DFT results

LDA run on YScAlN₃ (Imm2, orthorhombic) finished: mean atomic volume = 11.2 Å^3/atom
HSE06@PBE run on cubic perovskite YAlO₃ (Pm3̄m, cubic), under 15 GPa finished: calculated energy gap = 4.75 eV
r2SCAN run on InGa5P6 (R3) (remark: doubtful: it includes the strain energy of another functional's geometry) finished: heat of formation = -0.47 eV/atom
LDA run on TlAgI₂ (P4/mmm, tetragonal) finished: heat of formation = -0.52 eV/atom
PBEsol run on MnS (R3̄m, rhombohedral) finished: harmonic mean of the directional hole effective masses = 0.215 m_0, highest spin moment of any atom = 3.936 μ_B; vs observed: MnS (α, Fm-3m): ordered moment = 5 μB (for Mn, 4.2 K)
PBE run on WC-type MoN finished: mean atomic volume = 10.2 Å^3/atom; vs observed: MoN (P63mc): volume = 10.01 Å³/atom (diffraction)
PBE run on In₂SbBi (P2₁/m, monoclinic), under biaxial strain of +2.4% in the (001) plane, other dimensions fixed finished: density of states within about 0.2 eV of the Fermi energy = 0.323 states/eV per atom, average in-plane stress (tensile positive) = 1.424 GPa
PBE run on stishovite (SiO₂) (P4₂/mnm, tetragonal) finished: calculated energy gap = 5.21 eV; vs observed: optical gap = 8.75 eV (single crystal, 290 K, optical absorption threshold)
PBEsol run on SnSi₂O₆ (C222, orthorhombic), under biaxial strain of +4.5% in the (001) plane, other dimensions fixed finished: mean distance to the closest neighbouring atom = 1.688 angstrom, shortest O–neighbor distance in the first coordination shell = 1.652 angstrom, longest O–neighbour distance in the first coordination sphere = 1.663 angstrom
PBE run on La₄O₄SSe (P2/m, monoclinic), +3.6% (001) biaxial strain finished: mean atomic volume = 21.5 Å^3/atom
PBEsol run on ZrMn2 (Fd-3m) finished: heat of formation = -0.23 eV/atom; vs observed: ZrMn2 (P63/mmc): formation enthalpy = -66.6 kJ/mol (high-temperature drop calorimetry)
PBEsol run on PtSSe, two-dimensional crystal (remark: doubtful) finished: CBM depth below vacuum = 4.53 eV
GW (G0W0 from PBE) run on Cd₂SSe (P3m1, trigonal) finished: calculated minimum direct energy gap = 1.526 eV
PBE run on HgZnSe₂ (R3m, rhombohedral), +0.8% (112̄0) biaxial strain finished: a-axis lattice constant = 4.246 angstrom, length of lattice vector c = 21.07 angstrom, crystallographic density D_x = 6.470 g/cm3, mean distance to the closest neighbouring atom = 2.547 angstrom, shortest Hg–neighbor distance in the first coordination shell = 2.679 angstrom, longest Hg–neighbour distance in the first coordination sphere = 2.690 angstrom
PET-OMat-S (machine-learned potential) run on In₃AlGa₂Sb₆ (P31m, trigonal) finished: bulk modulus B_0 = 40 GPa
PBEsol run on NbSn₂Te₆ (C2/m, monoclinic) (remark: doubtful: the average over energy may be far from the value at the Fermi level itself, and can even change the other way) finished: density of states within about 0.2 eV of the Fermi energy = 0.462 states/eV per atom